{"compound": "Y3Ni2Ge3Si", "space_group": "Cm, #8", "method": "r2SCAN meta-GGA", "calculated electronic band gap [eV]": 0.00}
{"compound": "BaZnGe", "space_group": "P4/nmm, #129", "method": "r2SCAN meta-GGA", "mass density [g/cm³]": 5.76, "energy relative to competing phases [meV atom⁻¹]": 52, "cohesive energy [eV atom⁻¹]": 3.01, "DOS at the Fermi level [per eV per atom]": 0.12}
{"compound": "TiMn4ZnGa2", "space_group": "I4_1/amd, #141", "method": "r2SCAN meta-GGA", "DOS at the Fermi level [per eV per atom]": 0.47}
{"compound": "Cs2Co3O6", "space_group": "P1, #1", "method": "r2SCAN+U", "E_f [eV atom⁻¹]": -1.20}
{"compound": "WICl", "space_group": "P-1, #2", "method": "r2SCAN+rVV10", "net magnetization [μ_B/atom]": 0.00}
{"compound": "K4SnTe4", "space_group": "P-42_1c, #114", "method": "DFT (PBE)", "average volume per atom [Å^3/atom]": 44.3}
{"compound": "Ba3SnS4", "space_group": "R3m", "method": "HSE06 hybrid DFT", "calculated minimum direct band gap [eV]": 2.07}
{"compound": "KRh2Sb2", "space_group": "I4/mmm", "method": "r2SCAN meta-GGA", "mass density [g/cm³]": 6.43, "energy relative to competing phases [meV atom⁻¹]": -53, "cohesive energy [eV atom⁻¹]": 3.92, "DOS at the Fermi level [per eV per atom]": 0.34}
{"compound": "Sr11Bi3N3Te2", "space_group": "P4/mmm, #123", "method": "r2SCAN+rVV10", "mass density [g/cm³]": 5.36, "energy relative to competing phases [meV atom⁻¹]": 64, "cohesive energy [eV atom⁻¹]": 3.79, "DOS at the Fermi level [per eV per atom]": 0.04}
{"compound": "Rb2AgFeCl6", "space_group": "R-3m", "method": "r2SCAN+rVV10", "maximum on-site magnetic moment [Bohr magnetons]": 3.98, "saturation magnetization [T]": 0.00, "energy by which FM order is favored over the best competing order [meV per magnetic atom]": -25}
{"compound": "Cs2MnVI6", "space_group": "Fm-3m", "method": "r2SCAN+U", "E_f [eV atom⁻¹]": -1.17}
{"compound": "Ba4Zn4Pb3Sb4", "space_group": "P-42m", "method": "r2SCAN meta-GGA", "average volume per atom [Å^3/atom]": 33.4}
{"compound": "B20 MnSi", "space_group": "P2_13, #198", "method": "r2SCAN meta-GGA", "maximum on-site magnetic moment [Bohr magnetons]": 2.19, "saturation magnetization [T]": 1.00, "modulus of the electron spin polarization P(E_F) [%]": 67, "energy by which FM order is favored over the best competing order [meV per magnetic atom]": 59, "measured": "ordered moment = 0.4 μB (B20, for Mn, approximate, low-temperature helical phase), saturation magnetisation = 0.205 T (B20, bulk)"}
{"compound": "LiYBr2", "space_group": "P63/mmc", "method": "HSEsol", "E_f [eV atom⁻¹]": -1.43}
{"compound": "Ni8Fe3S12", "space_group": "P-31m, #162", "method": "r2SCAN meta-GGA", "mass density [g/cm³]": 5.01, "energy relative to competing phases [meV atom⁻¹]": 46, "cohesive energy [eV atom⁻¹]": 4.23, "DOS at the Fermi level [per eV per atom]": 0.35}
{"compound": "CaCuAs2", "space_group": "P4/nmm", "method": "r2SCAN meta-GGA", "average volume per atom [Å^3/atom]": 19.7}
{"compound": "Ca2MnRuO6", "space_group": "P21/c", "method": "r2SCAN meta-GGA", "E_f [eV atom⁻¹]": -2.35}
{"compound": "Co3Te2Se2", "space_group": "C2/m", "method": "r2SCAN+rVV10", "maximum on-site magnetic moment [Bohr magnetons]": 1.90, "saturation magnetization [T]": 0.00, "modulus of the electron spin polarization P(E_F) [%]": 0.0, "energy by which FM order is favored over the best competing order [meV per magnetic atom]": -53}
{"compound": "NiFe5O6F2", "space_group": "R-3m, #166", "method": "r2SCAN meta-GGA", "E_f [eV atom⁻¹]": -1.65}
{"compound": "Tl3PS3", "space_group": "R3m, #160", "method": "r2SCAN+rVV10", "calculated electronic band gap [eV]": 0.76}
{"compound": "Zr3Al4C6", "space_group": "R-3m, #166", "method": "r2SCAN meta-GGA", "mass density [g/cm³]": 4.76, "energy relative to competing phases [meV atom⁻¹]": 33, "cohesive energy [eV atom⁻¹]": 6.52, "DOS at the Fermi level [per eV per atom]": 0.15}
{"compound": "KNaPdTe2", "space_group": "Pmmn, #59", "method": "HSE06 hybrid DFT", "calculated electronic band gap [eV]": 0.61}
{"compound": "Tb2Cl5F", "space_group": "Pm", "method": "vdW-DF-cx", "mass density [g/cm³]": 4.79, "energy relative to competing phases [meV atom⁻¹]": 40}
{"compound": "Rb2PbO3", "space_group": "Pnma, #62", "method": "r2SCAN meta-GGA", "average volume per atom [Å^3/atom]": 20.4, "measured": "volume = 20.16 Å³/atom (diffraction)"}